Computed values

orthorhombic aluminum tungstate | DD-r²SCANH | theoretical smallest direct gap 7.988 eV
Cr2B (I4/mcm) | PBEsol+DMFT | largest lasting moment of a d shell in the paramagnet 0.197 μB | largest instantaneous moment of a d shell 1.913 μB | mass enhancement of the quasiparticles 1.249
MnCo$_4$Pd (P2/m) | r2SCAN | formation energy -0.03 eV per atom
Mg2AgGaSeS3 (Cm) | PBEsol | formation energy -0.93 eV per atom
Hf$_3$In (P6$_3$/mmc) | BLYP | density of states within about 0.2 eV of the Fermi level 0.856 states/eV per atom
Mg2HfZrN4 (P2/m) | LDA+U | theoretical smallest direct gap 1.005 eV
KAg$_3$ZrSe$_2$S$_2$ (Cmm2), +1% biaxial strain in the (001) plane | AM05 | mean electron effective mass 0.31 electron masses
rocksalt cadmium telluride (Fm$\bar{3}$m), +1.5% biaxial strain in the (111) plane | r2SCAN | lattice constant a 6.116 Å | density 6.974 g/cm³ | mean distance to the nearest neighbour 3.058 Å | shortest distance from Cd to its first shell of neighbours 3.058 Å | longest distance from Cd to its first shell of neighbours 3.058 Å | strain normal to the (111) plane -1.505 % [expt.: unstrained CdTe (F-43m): density = 5.85 g/cm³ (polycrystal, hot-pressed)]
Pt$_3$ZrTeSe$_7$ (P3m1), -3% uniaxial strain along [11-20] | r²SCAN+D3(BJ) | lattice constant a 3.768 Å | lattice constant c 22.61 Å | density 8.268 g/cm³ | mean distance to the nearest neighbour 2.562 Å | shortest distance from Se to its first shell of neighbours 2.504 Å | longest distance from Se to its first shell of neighbours 2.699 Å
SeO3 (Cmcm), at 4 GPa | LDA (remark: doubtful: it relaxed to a cell whose proportions differ from the given one's by over 8%) | mean electron effective mass 0.45 electron masses
AuAlBrI$_3$ (P1) | optB88-vdW | volume 37.7 Å³ per atom
V$_3$Ru$_2$ (P4/mmm) | SevenNet-0 (machine-learned potential) | lowest optical phonon at the zone centre (negative if imaginary) 54.80 cm⁻¹
Hf$_3$Mo$_4$N$_7$ (C2/m), on the lattice of Hf3V4N7 | r2SCAN | density of states within about 0.4 eV of the Fermi level 0.427 states/eV per atom
Nb$_3$Au$_5$ (P4/mmm) | PBEsol | density of states within about 0.2 eV of the Fermi level 0.838 states/eV per atom
Ba2Au4Zn3Ga (P-4m2) | WC (remark: doubtful: it includes the strain energy of another functional's geometry) | formation energy -0.52 eV per atom
ZrVS$_3$Se (Pm), +1.5% uniaxial strain along [010], other dimensions held | HSE06 | net magnetic moment 0.17 μB per atom
MnFe5PtCo (Amm2) | PBEsol | volume 11.8 Å³ per atom
Nb$_3$Mo$_5$ (P4/mmm) | SG4 | formation energy -0.12 eV per atom
ordered VS$_{0.5}$Se$_{1.5}$ (Pmn2$_1$), on the lattice of Sn2SSe3 | LDA | net magnetic moment 0.38 μB per atom
Mo2Ta2S3Te5 (P3m1) | r²SCAN+rVV10 | density of states within about 0.4 eV of the Fermi level 0.350 states/eV per atom | spin polarisation near the Fermi level -5.55 % | largest spin moment on one atom 0.412 μB
K2NaLaF6 (P4/mbm) | PBEsol (remark: doubtful) | hole mass (harmonic mean over directions) 3.846 m_e
La3Co2NiSn3 (P-62m) | LDA | density of states within about 0.2 eV of the Fermi level 0.653 states/eV per atom
C$_6$H$_{18}$N$_8$O$_6$S$_2$ (P$\bar{1}$) | SevenNet-0+D3(BJ) (machine-learned potential) | volume 9.2 Å³ per atom [expt.: volume = 9.19 Å³/atom (100 K, diffraction)]
ordered Ga$_{0.5}$Al$_{0.5}$Bi (Pmm2) | r2SCAN | density 6.646 g/cm³ | mean distance to the nearest neighbour 2.753 Å | lattice constant a 4.508 Å | lattice constant b 4.509 Å | lattice constant c 18.98 Å | mean distance from the Bi site to its 4 nearest neighbours 2.754 Å
inverse perovskite Ba$_3$GeO (Pnma) | GW (G0W0@r²SCAN) | theoretical band gap 0.68 eV [expt.: optical gap = 0.58 eV (at an unstated temperature, by diffuse reflectance, on a polycrystal)]
chromium monophosphide (CrP) (I4$_1$md) | SevenNet-l3i5 (machine-learned potential) | volume 12.0 Å³ per atom [expt.: CrP (Pnma): volume = 12.47 Å³/atom (diffraction)]
V$_6$Ga$_2$C (I4/mmm) | WC (remark: doubtful: the cell's symmetry or starting geometry may have kept it from a lower structure) | density of states within about 0.2 eV of the Fermi level 0.846 states/eV per atom
Zr3Bi2P (Cmcm) | HSEsol | volume 21.8 Å³ per atom
ordered Hg$_{0.5}$Zn$_{0.5}$Se$_{0.5}$Te$_{0.5}$ (C2), P1 order with 50% unlike pairs | MACE-MPA-0+D3(BJ) (machine-learned potential) | formation energy -0.31 eV per atom
Ta$_2$Mo$_2$CN$_3$ (P3m1), +0.5% uniaxial strain along [0001] | PBEsol | density of states within about 0.2 eV of the Fermi level 0.317 states/eV per atom | energy relative to the unstrained cell 0.556 meV/atom | uniaxial stress, positive in tension 3.599 GPa
Co$_2$Pt$_2$NiAl (C2/m), +1.5% uniaxial strain along [001] | EAM (force field) | volume 13.0 Å³ per atom
La$_4$Ni$_3$PtO$_{10}$ (P$\bar{1}$), -1% biaxial strain in the (001) plane | HSEsol | net magnetic moment 0.22 μB per atom